Simulation summary

When ferrous bromide [#136] is calculated with PBE (remark: not the ground state), the V/N is 25.4 Å³ per atom. In the lab, FeBr2 (P-3m1) shows a volume of 25.63 Å³/atom (293 K, diffraction).